Cd-doped wurtzite ZnO with Cd on 8.33% of cation sites, fully relaxed, single Zn44Cd4O48 SQS by HSE (remark: not checked against measurements) -> lattice parameter a 3.280 angstrom, c lattice parameter 5.259 angstrom
polar orthorhombic (Pca21) Hf0.5Zr0.5O2 with N on 6.25% of the anion sites and compensating vacancies on 3.12% of the O sites, fully relaxed, single Hf16Zr16O58N4 SQS by r2SCAN+rVV10 (remark: not checked against measurements) -> lattice parameter a 5.211 angstrom, cell parameter b 5.065 angstrom, c lattice parameter 5.081 angstrom
ScPd (No. 221) by RPBE -> lattice parameter a 3.3479 angstrom [observed: a = 3.282 Å (CsCl type)]
B2 ScRh by r²SCAN -> lattice parameter a 3.210 angstrom [observed: a = 3.206 Å (experimental lattice constant quoted from earlier work)]
YNiAl (No. 189) by r²SCAN -> lattice parameter a 6.969 angstrom, unit-cell parameter c 3.863 angstrom [observed: a = 7.04, c = 3.84 Å (ZrNiAl type)]
Cr-doped wurtzite AlN with Cr on 16.7% of cation sites, fully relaxed, single Al40Cr8N48 SQS by r2SCAN+rVV10 (remark: not checked against measurements) -> lattice parameter a 3.141 angstrom, c lattice parameter 4.942 angstrom
Sc-doped wurtzite GaN with Sc on 8.33% of cation sites, (0001) film, +3% biaxial strain, one Ga44Sc4N48 SQS by LDA (remark: not checked against measurements) -> lattice parameter a 3.275 angstrom, c lattice parameter 5.054 angstrom
ZnO in the wurtzite structure with 4.17% of its O atoms removed without charge compensation, Zn48O46 supercell, cell shape and volume relaxed to zero stress by r2SCAN+rVV10 (remark: not checked against measurements) -> lattice parameter a 3.206 angstrom, c lattice parameter 5.151 angstrom
Pd2In3 (No. 164) by r²SCAN -> lattice parameter a 4.562 angstrom, unit-cell parameter c 5.541 angstrom [observed: a = 4.535, c = 5.512 Å (D5_13)]
AlN in the NaCl (B1) structure containing 8.33% lutetium on the metal sites, fully relaxed, single Al44Lu4N48 SQS by GGA-PBEsol (remark: not checked against measurements) -> lattice parameter a 4.121 angstrom
rock-salt AlN with 18.8% Si substitution and 6.25% compensating cation vacancies (both per cation site), fully relaxed, single Al36Si9N48 SQS by GGA-PBEsol (remark: not checked against measurements) -> lattice parameter a 4.015 angstrom
wurtzite Al0.67Sc0.33N with Be on 18.8% of the cation sites and compensating vacancies on 6.25% of the N sites, stress-free, one quasi-random Al23Sc16Be9N45 cell by r²SCAN (remark: not checked against measurements) -> lattice parameter a 3.303 angstrom, c lattice parameter 4.777 angstrom